C16H8Br2F4N2 (P-1): theory against experiment

Volume
- calculated, r2SCAN+rVV10: 11.85 Å³/atom
- experiment: 12.34 Å³/atom (100 K, diffraction)